First-principles data

L12 PtPd3 [Pm-3m], -3% biaxial strain in the (001) plane, other dimensions held
functional: LDA
lowest optical phonon at the zone centre (negative if imaginary): 163.7 cm⁻¹

Ti₂Pt₂GeSi [R3m]
functional: PET-OMat-S (machine-learned potential)
lowest optical phonon at the zone centre (negative if imaginary): 81.30 cm⁻¹
mean lattice thermal conductivity at 300 K: 19.29 W/(m K)
lattice thermal conductivity across the c axis at 300 K: 19.51 W/(m K)
lattice thermal conductivity along the c axis at 300 K: 18.86 W/(m K)
mean lattice thermal conductivity at 300 K with a single isotope of each element: 19.73 W/(m K)

Pt₅Al [P4/mmm]
functional: PBEsol
formation energy: -0.39 eV per atom

chalcopyrite CuInSe2 [I-42d]
functional: N12
volume: 24.3 Å³ per atom
lab value: volume 24.30 Å³/atom (293 K, diffraction)

Pt₂AuCu [P4/mmm]
functional: OFR2
calculated band gap: 0.00 eV

TiCu₂Sn [P4/mmm], at the lattice parameters of TiCu₂Ge
functional: r2SCAN
resistivity from phonons at 300 K (in the basal plane): 15.77 μΩ cm
resistivity from phonons at 300 K (along c): 26.61 μΩ cm
electron-phonon coupling constant λ: 0.347
electrons' mean free path at 300 K: 7.350 nm

Ba₂Sn₃O₈ [C2/m], (001) biaxial strain, ε = -1.5%
functional: HSE06
lattice constant a: 12.41 Å
lattice constant b: 6.385 Å
lattice constant c: 5.522 Å
density: 6.103 g/cm³
mean distance to the nearest neighbour: 2.135 Å
shortest distance from Sn to its first shell of neighbours: 2.046 Å

ZrPd₂ [I4/mmm]
functional: PBEsol
volume: 16.7 Å³ per atom

Pt₅Au [Cmmm]
functional: HISS+SOC
calculated band gap: 0.00 eV

W₂GaC [P6₃/mmc], external pressure of 1.5 GPa
functional: PBEsol
density of states within about 0.2 eV of the Fermi level: 0.526 states/eV per atom

Cd3Hg2S4Te [Imm2], +3% biaxial strain in the (100) plane, other dimensions held
functional: HISS+SOC
calculated band gap: 0.70 eV

Zr₄Ta₄Se₃S [I4mm]
functional: rVV10
elastic constant C33: 71.54 GPa
elastic constant C44: 34.05 GPa
Poisson's ratio (Hill average): 0.244

In₃Al₃P₅Sb [Cm]
functional: r²SCAN+D4
formation energy: -0.44 eV per atom

Nb₅W [C2/m]
functional: r2SCAN
lowest optical phonon at the zone centre (negative if imaginary): 111.9 cm⁻¹

Pd₃Zn [Pm-3m]
functional: LDA
density of states within about 0.2 eV of the Fermi level: 0.987 states/eV per atom
mean Fermi velocity: 3.732 10⁵ m/s

Mg₄CoPt₃Sb₄ [P-43m]
functional: r2SCAN
density: 8.458 g/cm³
mean distance to the nearest neighbour: 2.611 Å
lattice constant a: 6.225 Å
mean distance from Co to its 8 nearest neighbours: 2.633 Å
mean distance from Pt to its 8 nearest neighbours: 2.719 Å